Simulation summary

compound & symmetry & case & theory & result & experimental value \\
\hline
CdFe$_{4}$Ta & #216 & - & PBEsol & volume 12.8 Å³ per atom & - \\
Nb2Cu & I4/mcm & - & PBEsol & density of states within about 0.2 eV of the Fermi level 0.889 states/eV per atom & - \\
Sn$_{3}$Ti$_{4}$V & #139 & - & MN15-L & computed band gap 0.00 eV & - \\
AlB$_{2}$Mn$_{2}$ MAB phase & - & ε_[001] = +1%, uniaxial & PBEsol & volume 8.9 Å³ per atom & unstrained AlB2Mn2 (Cmmm): volume = 9.35 Å³/atom (diffraction) \\